* sillimanite (Al2SiO5), ε_[001] = -1%, uniaxial: GGA-PBEsol direction-averaged hole mass mh (harmonic mean) 2.422 m_e, elastic strain energy 0.793 meV/atom, axial stress under uniaxial loading (tensile positive) -2.214 GPa
* germanium(II) fluoride (P212121): GGA-PBE direction-averaged hole mass mh (harmonic mean) 1.703 m_e
* CuC5N3H4S (P21): optB88-vdW direction-averaged hole mass mh (harmonic mean) 1.264 m_e
* titanium orthosilicate (F-43m): GGA-PBEsol (remark: doubtful) direction-averaged hole mass mh (harmonic mean) 1.652 m_e
* SnSrTi2O6 (Amm2): GGA-PBE (remark: doubtful) direction-averaged hole mass mh (harmonic mean) 1.153 m_e
* β-Mn2V2O7 (C2/m), +3% uniaxial strain along [100], other dimensions held: GGA-PBE direction-averaged hole mass mh (harmonic mean) 1.012 m_e, maximum atom-resolved spin moment 4.299 Bohr magnetons, elastic strain energy 3.406 meV/atom, axial stress under uniaxial loading (tensile positive) 2.889 GPa [experiment: unstrained Mn2V2O7 (alpha, triclinic, P-1): ordered moment 5.19 μB (single crystal, for Mn, 4 K, single-crystal neutron diffraction refinement)]
* H2CdSnO4 (Pm): mBJ (remark: doubtful) direction-averaged hole mass mh (harmonic mean) 2.537 m_e
* In2Ga2PSbAs2 (C2), P = 6 GPa: GGA-PBE direction-averaged hole mass mh (harmonic mean) 0.065 m_e
* Cd2Zn4S3Te3 (Cm): r²SCAN (remark: doubtful) direction-averaged hole mass mh (harmonic mean) 0.292 m_e
* GeSiO4 (Pmn21): DFT-LDA direction-averaged hole mass mh (harmonic mean) 1.317 m_e
* B3P2As (Imm2): rev-vdW-DF2 direction-averaged hole mass mh (harmonic mean) 0.281 m_e, Hill-averaged shear modulus GH 149.2 GPa, Hill Young's modulus EH 336.0 GPa, Poisson's ratio νH in the Hill approximation 0.127, estimated Vickers hardness (empirical correlation) 22.52 GPa
* SnPbBr4 (P2/m): rev-vdW-DF2 direction-averaged hole mass mh (harmonic mean) 0.905 m_e
* GeSi2 (Imma): GGA-PBE direction-averaged hole mass mh (harmonic mean) 0.174 m_e
* GaY2N3 (P3m1): GGA-PBEsol direction-averaged hole mass mh (harmonic mean) 2.271 m_e
* KBiHf2O6 (Amm2): RPBE direction-averaged hole mass mh (harmonic mean) 1.843 m_e
* Al3B4N7 (Cm), P = 2 GPa: r2SCAN+rVV10 direction-averaged hole mass mh (harmonic mean) 1.212 m_e
* KLaZr2O6 (Pmm2): GGA-PBE (remark: doubtful) direction-averaged hole mass mh (harmonic mean) 2.061 m_e
* ScCu2InO4 (P2/m), under biaxial strain of +0.5% in the (001) plane: revPBE (remark: doubtful) direction-averaged hole mass mh (harmonic mean) 4.308 m_e
* hafnium(IV) silicate (I41md): SCAN direction-averaged hole mass mh (harmonic mean) 1.812 m_e
* scandium orthotantalate (Cmc21): r²SCAN (remark: doubtful) direction-averaged hole mass mh (harmonic mean) 1.481 m_e
* moganite (silicon(IV) oxide): GGA-PBEsol direction-averaged hole mass mh (harmonic mean) 2.920 m_e
* SiGe3C4 (P-43m), ε_[001] = +1%, uniaxial: AM05 direction-averaged hole mass mh (harmonic mean) 0.477 m_e
* ScGe2SbTe5 (P3m1): revTPSS direction-averaged hole mass mh (harmonic mean) 0.131 m_e
* Cd2ZnS2Se (P3m1), under biaxial strain of +0.75% in the (0001) plane: GGA-PBEsol direction-averaged hole mass mh (harmonic mean) 0.290 m_e, elastic strain energy 0.582 meV/atom, half-trace of the in-plane stress tensor (compression negative) 0.713 GPa
* Rb3Ge3Br2ClI6 (Cm), under biaxial strain of -0.75% in the (001) plane: GGA-PBEsol direction-averaged hole mass mh (harmonic mean) 0.076 m_e, elastic strain energy 0.403 meV/atom, half-trace of the in-plane stress tensor (compression negative) -0.192 GPa
* cubic barium dichloride (Fm-3m): r²SCAN direction-averaged hole mass mh (harmonic mean) 1.266 m_e
* Sc3InN4 (P21/m), ε_[100] = -1.5%, uniaxial: SCAN direction-averaged hole mass mh (harmonic mean) 0.538 m_e
* calcium metastannate (Pm-3m), lattice parameters set to CaTiO3 values: mBJ (remark: doubtful) direction-averaged hole mass mh (harmonic mean) 1.148 m_e
* Ca2Zn3Se2Te3 (R3m): r²SCAN direction-averaged hole mass mh (harmonic mean) 0.496 m_e
* Cu2GaAlO4 (P-3m1), +2% uniaxial deformation along [0001], cell otherwise fixed: revPBE+D3(BJ) (remark: doubtful) direction-averaged hole mass mh (harmonic mean) 1.855 m_e
* beta-trisilicon tetranitride, +4.5% [11-20]/[1-100] shear strain: GGA-PBEsol direction-averaged hole mass mh (harmonic mean) 1.017 m_e, elastic strain energy 7.281 meV/atom, σ_shear 4.963 GPa
* K6ZnSe4 (P63mc), P = 1.5 GPa: r²SCAN direction-averaged hole mass mh (harmonic mean) 1.097 m_e